Computed values

According to Stillinger-Weber (force field), CdZnSSe in P63mc ((10-10)-plane biaxial strain: -2%) has an atomic volume of 23.2 A^3/atom.
According to PBEsol+SOC, Be8HfZr3 in Fmmm has an average DOS within approximately ±0.4 eV of the Fermi level of 0.673 states/eV per atom.
According to r²SCAN, NaCrSe2 in P-3m1 has a wavenumber of the lowest-lying optical phonon at the Brillouin zone centre (negative if imaginary) of 125.8 1/cm.
At the mTASK level, Pb2ZnS2Se in Cmc21 ((001)-plane biaxial strain: -1.5%) shows a calculated direct band gap of 2.852 eV.
At the evGW0@PBEsol level, C9H7N5 in P-1 shows a calculated direct band gap of 6.507 eV.
At the OFR2 level, InSb4Te7 in P-3m1 ((0001)-plane biaxial strain: -0.8%) shows an average DOS within approximately ±0.4 eV of the Fermi level of 0.242 states/eV per atom.
According to r²SCAN, Ti2Nb4Mo8AlAg in C2/m (ε_[100] = -0.8%, uniaxial) has an atomic volume of 16.2 A^3/atom.
At the PET-OMat-S (machine-learned potential) level, Al7P4Sb3 in R3 shows an atomic volume of 24.4 A^3/atom.
At the vdW-DF3-opt2 level, TiNbGe2Si2 in F222 shows an average DOS within approximately ±0.2 eV of the Fermi level of 0.303 states/eV per atom.
At the MS-B86bl level, Cd3PtGa3Ge2 in P-62m (at 6 GPa) shows an atomic volume of 17.9 A^3/atom.
At the GGA-PBEsol level, CdHgZn2S4 in Pm shows a wavenumber of the lowest-lying optical phonon at the Brillouin zone centre (negative if imaginary) of 32.54 1/cm.
At the GGA-PBEsol level, Mn2Ga5 in P4/mbm ((110)-plane biaxial strain: +1.2%) shows a total magnetic moment per atom of 0.59 Bohr magnetons per atom. Measurements on unstrained Mn2Ga5 (P4/mbm) find a saturation moment per atom of 0.3871 μB (magnetisation measurement).
According to GGA-PBEsol, CdCrRh4Ga2 in P4/mmm has an atomic volume of 14.0 A^3/atom.
According to LMBJ, BaHfSb2O8 in C2/m (-1.5% biaxial strain in the (001) plane) (remark: doubtful) has a reciprocal of the direction-averaged inverse hole effective mass of 5.138 m_e.
According to GGA-PBEsol, BiTiF6 in R-3 has a ΔEf of -2.83 eV/atom.
According to GGA-PBEsol, WPt5 in P4/mmm (on the lattice of CrPt5) has an elastic tensor component C44 of 131.0 GPa, a VRH Poisson's ratio of 0.354, a longitudinal wave speed cL in a polycrystal of 4.902 km/s, an aggregate shear-wave velocity VS of 2.328 km/s and a Debye temperature from elastic constants of 320.8 K.
At the LDA level, As4Te3 in R-3m ((0001)-plane biaxial strain: -0.8%) (remark: doubtful) shows an average DOS within approximately ±0.2 eV of the Fermi level of 0.088 states/eV per atom.
According to HSE, Cu4Hg2SiGeS4Se4 in P1 ((010)-plane biaxial strain: -2.4%) has a calculated direct band gap of 1.131 eV, a strain energy of 10.61 meV atom⁻¹ and a mean in-plane stress σ∥ (positive = tensile) of -3.237 GPa.
At the r²SCAN level, Co3Ni3GeSi5 in Pmm2 shows an average DOS within approximately ±0.4 eV of the Fermi level of 0.286 states/eV per atom, a spin polarization ratio near the Fermi energy of -29.92 % and a maximum spin magnetic moment on a single atom of 0.675 μ_B.
According to SevenNet-l3i5 (machine-learned potential), PdAu2Sn4 in R-3m has a bulk elastic modulus of 73 GPa.
According to HSE06+D3, C24H20Si in P-421c (ε_biax = +1% in the (110) plane, all other strains zero) has a calculated direct band gap of 5.196 eV, a strain energy of -0.095 meV atom⁻¹ and a mean in-plane stress σ∥ (positive = tensile) of 0.224 GPa.
At the GGA-PBEsol level, Cu12Zn3Sn in P4/mmm (at the lattice parameters of Ag12Zn3Sn) shows an average DOS within approximately ±0.4 eV of the Fermi level of 0.365 states/eV per atom.
At the PET-OMat-S (machine-learned potential) level, half-Heusler MgCuSb (ε_biax = +3% in the (001) plane, all other strains zero) shows a wavenumber of the lowest-lying optical phonon at the Brillouin zone centre (negative if imaginary) of 130.8 1/cm.
At the GGA-PBEsol level, Nb5Si3 in I4/mcm shows an atomic volume of 15.8 A^3/atom. In experiments on Nb5Si3 (I4/mcm), the volume is 15.91 Å³/atom (diffraction).
According to r2SCAN+rVV10, Y3Pd2Al in P4/mmm (remark: doubtful: it includes the strain energy of another functional's geometry) has a ΔEf of -0.76 eV/atom.
At the r²SCAN level, Pb4Zn2Se5Te in P3m1 shows an atomic volume of 33.4 A^3/atom.
According to HSE, MgAgCl3 in R-3 has a lattice parameter along the a axis of 6.551 Å, a cell parameter along the c axis of 18.35 Å, a ρ_calc of 3.485 g/cm^3 and an average nearest-neighbour interatomic distance of 2.528 Å.
At the rVV10 level, C3HClTe3 in P21/c (at 4 GPa) shows an atomic volume of 19.7 A^3/atom.
At the LAK level, In2GaAlSb2As2 in Cm (ε_[001] = -1.6%, uniaxial) shows a calculated direct band gap of 0.691 eV.
At the PET-OMat-S (machine-learned potential) level, Hf3V3GeSi2 in P-62m shows an atomic volume of 16.3 A^3/atom.
At the HSE level, Cd2Hg2Te3S in P1 (-2% uniaxial strain along [001]) shows an atomic volume of 32.6 A^3/atom.
At the HSE level, Cd4Mg3S2Se5 in R3m ((11-20)-plane biaxial strain: -1.2%) shows a cell parameter along the c axis of 66.34 Å, a ρ_calc of 5.607 g/cm^3, an average nearest-neighbour interatomic distance of 2.710 Å, a distance from sulfur to the closest atom in its first coordination shell of 2.623 Å, a maximum first-shell bond length around sulfur of 2.755 Å and a lattice strain perpendicular to the (11-20) planes of 0.944 %.